DFT results

According to PET-OMat-S (machine-learned potential), ScH2Cl (11-20) (space group P6/mmm) (slab thickness = 7.1 Å) has a γ_surf of 0.42 J m⁻². According to MACE-MPA-0 (machine-learned potential), a tin substitutional on aluminum (site 2 of 3) in Ga3Al3As5Sb (space group P3m1) (1 out of 12) has a substitution energy of 0.94 eV. According to PET-OMAD-S (machine-learned potential), In3NP2 (11-20) (space group P3m1) (slab thickness = 5.9 Å) has a γ_surf of 0.66 J m⁻². According to LDA+SOC, a two-dimensional structure of 1T-HfSe2 (space group P-3m1) (2-layer) has a theoretical minimum direct band gap of 1.046 eV. In the lab, bulk HfSe2 (1T, P-3m1) shows a smallest direct gap of 2.02 eV (reflectivity). According to DFT (PBEsol), the (110) surface of chalcopyrite ZnSnP2 (space group I-42d) (6.0 Å film) has a mean NN distance of 2.380 Å, a z_max − z_min of the slab's atomic positions of 4.418 Å and a shortest interatomic distance of 2.320 Å. According to vdW-DF, a neutral interstitial lithium atom in alpha-SnO (space group P4/nmm) (biaxial ε_∥ = -0.75% on (001), 32 atoms/cell) has a DOS near E_F (about ±0.4 eV) of 0.065 states/eV per atom. According to DFT (PBE), the (100) surface of HfO2 (space group P42/nmc) (5.3 Å film) has a conduction band minimum below the vacuum level of 2.11 eV. Measurements on HfO2 (phase not stated) find an electron affinity of 2.5 eV. At the r2SCAN meta-GGA level, CdScInO4 (11-20) (space group R3m) (slab thickness = 5.2 Å) shows a theoretical minimum direct band gap of 1.886 eV. At the HSE06@PBE level, the (0001) surface of GaAlO3 (space group R-3) (17.7 Å film) shows a theoretical minimum direct band gap of 5.603 eV. Experiment gives GaAlO3 (alloy, R-3c) a band gap of 6.45 eV (film, XPS energy-loss onset). At the DFT (PBEsol) level, Cd3F2Br4 (space group I4/mmm) shows an atomic volume of 29.7 Å^3/atom. At the GFN1-xTB (tight binding) level, a fluorine substitutional on oxygen in anatase TiO2 (space group I41/amd) (+2.4% (001) epitaxial strain, dopant fraction 1/20) (remark: doubtful: it relaxed to a cell whose proportions differ from the given one's by over 8%) shows a theoretical widest band gap in the vicinity of the Fermi level of 2.026 eV and a theoretical energy of the lowest unoccupied state relative to the highest occupied state of 0.000 eV. Measurements on undoped TiO2 (anatase, I41/amd) find a band gap of 3.3 eV (approximate value). At the RPBE level, a lutetium substitutional on yttrium in a sheet of YCI (1 out of 8) shows an E_vac − E_F of 4.32 eV. According to DFT (PBE), CoPtSi4 (101) (space group P4/mmm) (slab thickness = 12.8 Å) has a γ_surf of 1.09 J m⁻². According to vdW-DF2, a (110) film of ScInN2 (about 9 Å thick ({100} on the underlying cubic axes), with Y for the outermost Sc) has a theoretical band gap E_g of 0.00 eV. At the DFT (PBEsol) level, a neutral cobalt monovacancy (site 2 of 2) in RuCoNi2Ge4 (space group Pm) (32-atom supercell, referenced to the pure elements) shows a defect formation energy of 1.12 eV. According to DFT (PBEsol), HfZrC2 (11-20) (space group P-6m2) (slab thickness = 10.0 Å) has a mean NN distance of 2.243 Å, a z_max − z_min of the slab's atomic positions of 8.315 Å and a shortest interatomic distance of 2.141 Å.